First-principles data

With revPBE, we obtain for scandium replacing titanium in orthorhombic titanium monosilicide (TiSi) (Cmmm, no. 65) (1 out of 16) (remark: doubtful: it includes the strain energy of another functional's geometry) a ΔE_sub of 0.30 eV.
Calculations on the (0001) surface of trigonal tin dioxide (SnO2) (P3_121, no. 152) (12.5 Å thick film) with DFT-PBEsol yield a surface energy γ of 0.35 J m⁻².
With DFT (LDA), we obtain for rhombohedral Ge1 Sb2 Se1 Te3 (R3m, no. 160) (remark: doubtful: it includes the strain energy of another functional's geometry) a formation energy per atom of -0.13 eV atom⁻¹.
With PBE+D3(BJ), we obtain for a neutral interstitial oxygen atom in trigonal C3 Ge3 Si2 (P3m1, no. 156) (32 atoms per supercell) a DOS within ~0.4 eV of E_F of 0.110 states/eV per atom.
Calculations on tetragonal iron (Fe) (I4/mmm, no. 139) with optB86b-vdW yield a DOS within ~0.4 eV of E_F of 1.335 states/eV per atom and a highest spin moment of any atom of 1.496 μB. In experiments on Fe (γ (fcc)), the ordered moment is 0.7 μB (for Fe, precipitates in fcc copper, 1.5-4.6 K, neutron diffraction).
With PET-OMAD-S (machine-learned potential), we obtain for the (11-20) surface of BiSb (R3m) (6.7 Å film) a surface energy γ of 0.59 J m⁻².
With PBEsol+D3, we obtain for a neutral vacant nitrogen site (site 6 of 8) in monoclinic ordered Ge2.5Si0.5N4 (Pm, no. 6) (28 atoms per supercell) a theoretical HOMO-LUMO gap of 0.000 eV.
Calculations on α-tin monosulfide with optB86b-vdW (remark: doubtful: it includes the strain energy of another functional's geometry) yield a formation energy per atom of -0.62 eV atom⁻¹. When it is measured, the formation enthalpy is -100 kJ/mol.
With rSCAN, we obtain for lead replacing antimony (site 2 of 2) in a sheet of GST124 (GeSb2Te4) (doped with 25% lead) (remark: doubtful) a workfunction of 5.11 eV.
With PET-OMat-S (machine-learned potential), we obtain for monoclinic As1 In4 P2 Sb1 (Cm, no. 8) a volume of 29.6 Å³ per atom.
With HSEsol, we obtain for the tetragonal Cd1 Hg2 Mg2 S5(100) surface (I-4m2, no. 119) (4.1 Å thick film) (remark: doubtful: the cells may differ in a second way, such as a distortion that only some of them made, so their differences needn't come from the stated change) a theoretical bandgap energy of 2.79 eV.
With DFT-PBEsol, we obtain for a sheet of BiOCl a VBM depth below vacuum of 7.31 eV.
With DFT-PBEsol, we obtain for trigonal Ga1 In5 N6 (P31m, no. 157) a volume of 14.7 Å³ per atom.
Calculations on the trigonal Al1 Ga1 N3 Sc1(11-20) surface (P3m1, no. 156) (9.2 Å thick film) with DFT-PBE yield a surface energy γ of 2.04 J m⁻².
With DFT-PBEsol, we obtain for the B1 silver chloride(001) surface (22.2 Å thick film) a VBM depth below vacuum of 5.49 eV. Experiment gives AgCl (Fm-3m) an ionisation energy of 6 eV (photoemission threshold).
Calculations on Ti substituting for Tl (next to 1 As and 3 P) in TlAlPAs (R3m) (1 in 8) with optB88-vdW yield a M_tot per cell of 0.919 μB and a highest spin moment of any atom of 0.573 μB.
Calculations on W2Ta3 (Fmmm) with DFT-r2SCAN yield an a-axis lattice constant of 3.225 angstrom, a cell parameter along the b axis of 4.632 angstrom and a c of 22.84 angstrom.
Calculations on the AuCd-type MoIr(001) surface (4.8 Å thick film) with DFT-r2SCAN yield a workfunction of 5.19 eV.
With DFT-PBEsol, we obtain for the (100) surface of Cu2NCl (C2) (7.1 Å film) an average nearest-neighbour interatomic distance of 1.883 angstrom, a slab thickness between the outermost nuclei of 6.017 angstrom and a shortest interatomic distance of 1.771 angstrom.
With DFT-PBEsol, we obtain for a neutral vacant indium site (next to 1 As and 3 P) in trigonal As1 In3 P2 (P3m1, no. 156) (24 atoms per supercell) a mean radial shift ⟨Δr⟩ of the defect's first neighbours (negative if inward) of -0.284 angstrom and a maximum host-atom displacement of 0.505 angstrom.
With DFT-PBE, we obtain for a neutral Ag vacancy (next to 8 Ag and 4 In) in Ag6InSn (P4/mmm) (32-atom cell) (remark: doubtful) a DOS within ~0.4 eV of E_F of 0.319 states/eV per atom.
Calculations on orthorhombic ordered SnS0.5Se0.5 (Pmn2_1, no. 31) with DFT (LDA) yield a theoretical direct gap E_g,dir of 0.942 eV.
Calculations on a neutral interstitial copper atom in zincblende hafnium carbide (32-atom cell, Hf-rich growth conditions) with DFT-PBEsol yield a formation enthalpy of -0.95 eV.
Calculations on the cubic Fe1 Mn1 Pd1 Si1(110) surface (F-43m, no. 216) (8.2 Å thick film) with DFT-r2SCAN yield a DOS within ~0.2 eV of E_F of 0.556 states/eV per atom, an electron spin polarization in an energy window around E_F of -0.31 % and a highest spin moment of any atom of 3.866 μB.